| compound | symmetry | system | functional | remark | result | experiment |
|---|---|---|---|---|---|---|
| TiCoAgCu | P4mm | under an applied pressure of 2 GPa | r2SCAN meta-GGA | - | density of states N(E) averaged over approximately EF ± 0.2 eV 0.853 states/eV per atom; Fermi-surface average of vF 2.420 10⁵ m/s; direction-averaged Drude plasma frequency 3.773 eV; Drude plasma frequency for light polarized in the basal plane 3.942 eV; c-axis Drude plasma frequency 3.412 eV; directionally averaged resistivity–mean free path product 10.91 10⁻¹⁶ Ω m² | - |
| InGaNAs | R3m | -2% equibiaxial strain in (0001) | r2SCAN meta-GGA | - | lattice parameter along the a axis 3.664 angstrom; unit cell dimension c 38.23 angstrom; ρ 6.130 g cm⁻³; average distance from each atom to its closest neighbor 2.183 angstrom; shortest In–X distance (X in the first shell) 2.146 angstrom; distance from indium to the furthest atom in its first coordination sphere 2.207 angstrom | - |
| CaTaVO₆ | Cm | - | HSE06 hybrid DFT | doubtful: the cell and its end members may not have kept one structure | excess enthalpy over a mechanical mixture of C2/m CaV₂O₆ and C2/m CaTa₂O₆ 36.06 meV/atom | - |
| CrAs2 | C2/m | +1.5% uniaxial strain along [001] | r2SCAN meta-GGA | - | lattice parameter along the a axis 8.863 angstrom; lattice parameter b 3.186 angstrom; unit cell dimension c 7.509 angstrom; ρ 7.336 g cm⁻³; average distance from each atom to its closest neighbor 2.459 angstrom; shortest Cr–X distance (X in the first shell) 2.448 angstrom | - |
| SnGeCO₆ | P312 | - | r2SCAN meta-GGA | - | effective mass of electrons 0.23 m_e | - |
| SrPdZn₃ | I4mm | - | PET-OMat-S (machine-learned potential) | - | softest optical mode frequency at q = 0 (negative if unstable) 64.89 1/cm | - |
| TiZn₂Si | P4/mmm | +1% equibiaxial strain in (001) | HSE06 hybrid DFT | - | calculated energy band gap 0.00 eV | - |
| LiPd₂Au₉ | P3̄m1 | - | HSE06 hybrid DFT | without LO-TO splitting | highest-frequency Γ mode without LO–TO splitting 276 1/cm | - |
| LiBaSrCuO₄ | Pmmm | - | r2SCAN+rVV10 | - | hole conductivity effective mass (directional harmonic mean) 1.082 m_e; excess enthalpy over a mechanical mixture of P4/mmm LiSr₂CuO₄ and P4/mmm LiBa₂CuO₄ 14.22 meV/atom | - |
| NbFeP | F4̄3m | - | r2SCAN meta-GGA | - | effective mass of electrons 0.29 m_e | - |
| CaSnO3 | Cmcm | - | HSE06 hybrid DFT | - | calculated energy band gap 4.33 eV | CaSnO3 (orthorhombic perovskite, Pnma): band gap 4.4 eV |
| CaCdAg₄S₄ | C2/m | - | MS-B86bl | - | volume 20.7 Å^3/atom | - |
| Cr2PtAu5 | I4/mmm | - | PET-OMat-S (machine-learned potential) | without LO-TO splitting | highest-frequency Γ mode without LO–TO splitting 190 1/cm | - |
| LaYCu₂Al₆ | Amm2 | - | HSE06 hybrid DFT | - | density of states N(E) averaged over approximately EF ± 0.2 eV 0.216 states/eV per atom | - |
| MgS | F-43m | - | PET-OMat-S+D3(BJ) (machine-learned potential) | - | volume 22.2 Å^3/atom | MgS (Fm-3m): volume 17.61 Å³/atom (diffraction) |
| beta-InSe | P63/mmc | +2% uniaxial strain along [1-100], other dimensions held | rVV10 | without LO-TO splitting | highest-frequency Γ mode without LO–TO splitting 207 1/cm | unstrained InSe (P63/mmc): highest zone-centre phonon 227 cm⁻¹ (micro-Raman at room temperature) |
| Y₂Ir₂Cu | Immm | - | r2SCAN meta-GGA | - | ρ 10.66 g cm⁻³; average distance from each atom to its closest neighbor 2.704 angstrom; lattice parameter along the a axis 4.192 angstrom; lattice parameter b 5.675 angstrom; unit cell dimension c 8.198 angstrom; mean bond length between the Cu site and its 4 nearest neighbours 2.599 angstrom | - |
| tetragonal Heusler FeRh₂Sb | - | - | HSE12s | - | net magnetization 0.93 μB per atom | FeRh2Sb (phase not stated): saturation moment per atom 0.7 μB (77 K, in 7 kOe) |
| MgAg₂SnTe₄ | I4̄2m | - | r2SCAN meta-GGA | - | softest optical mode frequency at q = 0 (negative if unstable) 31.81 1/cm; Tr(κL)/3 at 300 K 1.351 W/m·K; κph(300 K) perpendicular to the c axis 1.427 W/m·K; lattice thermal conductivity parallel to c (300 K) 1.200 W/m·K; average lattice thermal conductivity of the isotopically pure crystal at 300 K 1.363 W/m·K | - |
| Cs₂SI₄Br₂ | I4/mmm | - | DFT (PBEsol) | doubtful | ε(0) 12.3 | - |
| Ca4AuZn | P4/mmm | - | HSE06 hybrid DFT | doubtful: it includes the strain energy of another functional's geometry | E_f -0.32 eV atom⁻¹ | - |
| PoGa₂S₄ | I4/m | - | r2SCAN+D3(BJ) | without LO-TO splitting | highest-frequency Γ mode without LO–TO splitting 407 1/cm | - |
| MgLaScIn | F-43m | - | rev-vdW-DF2 | - | volume 26.7 Å^3/atom | - |
| PbCdSe2 | R-3m | +1% uniaxial strain along [0001] | r2SCAN meta-GGA | - | E_strained − E_unstrained 0.426 meV/atom; uniaxial stress (+ tensile, − compressive) 0.581 GPa | - |